Q: What does PBEsol+SOC give for FeRbCl3 (Pm-3m) (-1.5% [001] uniaxial strain) (remark: doubtful: the average over energy may be far from the value at the Fermi level itself, and can even change the other way)?
A: The mean density of states in a window of roughly ±0.4 eV centred on EF is 0.828 states/eV per atom.

Q: What does OFR2 give for Pt2SnZrSe8 (P1)?
A: The directionally averaged hole effective mass (harmonic mean) is 0.865 m_0.

Task: estimate the HSE12s result for PuB12 (Fm-3m) (+1% uniaxial strain along [001]).
Answer: mean density of states in a window of roughly ±0.4 eV centred on EF 0.109 states/eV per atom, DOS spin polarization near EF 20.89 % and largest on-site spin moment 4.240 Bohr magnetons

Q: What does OFR2 give for FeCaAs2O6 (R3)?
A: The directionally averaged hole effective mass (harmonic mean) is 2.353 m_0, the largest on-site spin moment is 3.916 Bohr magnetons and the median of the energy distribution of optical transitions is 2.446 eV.

Q: What does DFT-PBEsol give for Ir5Co (Amm2) (spins parallel) (remark: doubtful)?
A: The magnetic moment is 0.24 μB/atom.

Task: estimate the DFT-HSE06 result for SnMg3Si2O8 (C2/m).
Answer: V/N 12.1 Å^3/atom

Q: What does rVV10 give for C11H13ClN2O (P-1) (+1.5% uniaxial strain along [100], other dimensions held) (remark: doubtful: the cell isn't fully relaxed)?
A: The directionally averaged hole effective mass (harmonic mean) is 4.041 m_0, the energy difference ΔE with respect to the unstrained lattice is 0.159 meV per atom and the σ_uniaxial (tensile > 0) is 0.291 GPa.

Task: estimate the DD-r2SCANH result for ordered AlP0.5As0.5 (Pmn21) (ε = +2.4% along [010], all other strain components zero).
Answer: computed smallest direct gap 2.594 eV

Q: What does DFT-r2SCAN give for Cr3Ni (Cmmm)?
A: The V/N is 11.1 Å^3/atom.

Task: estimate the DFT-r2SCAN result for FeLa2O4 (I4/mmm).
Answer: magnetic moment 0.53 μB/atom

Q: What does HSE06+D3(BJ) give for C2H3P5O2 (P212121) (remark: doubtful: it includes the strain energy of another functional's geometry)?
A: The formation energy is -0.13 eV per atom.

Task: estimate the DSH result for ordered In0.5Al0.5P (P3m1) (constrained to the InAlAs2 lattice).
Answer: computed band gap 1.79 eV
In the lab, In0.5Al0.5P (zincblende random alloy, F-43m) shows a smallest direct gap of 2.6 eV (film, low-temperature optical absorption).

Q: What does rVV10 give for C7H10N2O2 (P-1)?
A: The softest optical mode frequency at q = 0 (negative if unstable) is 54.31 1/cm.

Q: What does r2SCAN+D3(BJ) give for ordered Zr0.2Ti0.8Se2 (P-3m1) (under 2 GPa)?
A: The lattice parameter a is 3.557 Å, the unit-cell edge length c is 29.24 Å, the crystallographic density Dx is 5.558 g/cm3, the mean distance to the closest neighbouring atom is 2.563 Å, the min. Zr–1NN distance is 2.641 Å and the d_max from Zr to its first coordination shell is 2.641 Å.

Q: What does DFT-PBEsol give for BaCuZn2 (Cmcm) (+3% biaxial strain in the (100) plane)?
A: The V/N is 22.4 Å^3/atom.

Task: estimate the DFT-r2SCAN result for tetragonal InAgS2 (-0.5% [110] uniaxial strain).
Answer: V/N 24.6 Å^3/atom
Measurements on unstrained InAgS2 (I-42d) find a volume of 24.16 Å³/atom (diffraction).

Task: estimate the DFT-PBEsol result for LiAu5 (P-62m).
Answer: formation energy -0.21 eV per atom

Q: What does DFT-r2SCAN give for Al3Lu9SO2 (P-3m1)?
A: The crystallographic density Dx is 9.176 g/cm3, the mean distance to the closest neighbouring atom is 2.510 Å, the lattice parameter a is 6.648 Å, the unit-cell edge length c is 8.130 Å and the ⟨dNN⟩ (Lu site, 2-fold coordination) is 2.351 Å.

Task: estimate the DFT-HSE06 result for Co3Ru7Nb2 (Pm) (remark: doubtful: the cells may be in different spin or electronic states, so their differences needn't come from the stated change).
Answer: magnetic moment 0.43 μB/atom

Q: What does DFT-PBEsol give for MnCaNa2P2O8 (P-3m1) (remark: doubtful)?
A: The directionally averaged hole effective mass (harmonic mean) is 3.509 m_0.

Q: What does HISS give for Fe2BaSi (P63/mmc) (remark: doubtful: the cell isn't fully relaxed)?
A: The magnetic moment is 1.40 μB/atom.

Task: estimate the SevenNet-l3i5 (machine-learned potential) result for MgCa3Ge4O12 (Pm).
Answer: formation energy -2.16 eV per atom

Q: What does DFT-HSE06 give for MoNb2Se8 (C2/m)?
A: The computed band gap is 0.00 eV.

Task: estimate the DFT-HSE06 result for ordered Mg0.5Hg0.5Te (Pmn21) (+0.75% [010] uniaxial strain).
Answer: d_max from Hg to its first coordination shell 2.855 Å and average transverse strain -0.242 %

Task: estimate the MACE-MPA-0+D3(BJ) (machine-learned potential) result for Sc2CaO4 (Fd-3m).
Answer: formation energy -3.62 eV per atom

Q: What does PBEsol+DMFT give for Al2Co2Ti (R3m)?
A: The computed band gap is 0.00 eV.

Task: estimate the DFT-r2SCAN result for Ni3IrSiGe (P-6m2).
Answer: computed band gap 0.00 eV

Task: estimate the DFT-HSE06 result for Cu3NS4 (I-42m).
Answer: V/N 15.7 Å^3/atom

Task: estimate the DFT-PBEsol result for SnSrO3 (Imma) (under biaxial strain of +2% in the (100) plane, other dimensions fixed).
Answer: E_onset (α = 10 μm⁻¹) 2.765 eV, reflectance R at λ = 589 nm 17.87 %, refractive index n (λ = 589 nm) 2.451, extinction coefficient at 589 nm 0.168, refractive index n (λ = 193 nm) 2.386 and extinction coefficient at 193 nm 0.743

Task: estimate the DFT-PBEsol result for CoMoTaTi (Imm2).
Answer: mean density of states in a window of roughly ±0.2 eV centred on EF 1.109 states/eV per atom, average electron speed at the Fermi level 2.775 10⁵ m/s, DOS spin polarization near EF 7.22 %, Voigt–Reuss–Hill shear modulus 66.41 GPa, Young's modulus (Voigt–Reuss–Hill average) 179.8 GPa and largest on-site spin moment 0.331 Bohr magnetons

Task: estimate the SevenNet-0 (machine-learned potential) result for cubic AlLaO3 (-1% (001) biaxial strain).
Answer: V/N 10.9 Å^3/atom
In the lab, unstrained AlLaO3 (Pm-3m) shows a volume of 11.11 Å³/atom (diffraction).

Task: estimate the TM result for BiBaS3 (Pm-3m).
Answer: formation energy -0.96 eV per atom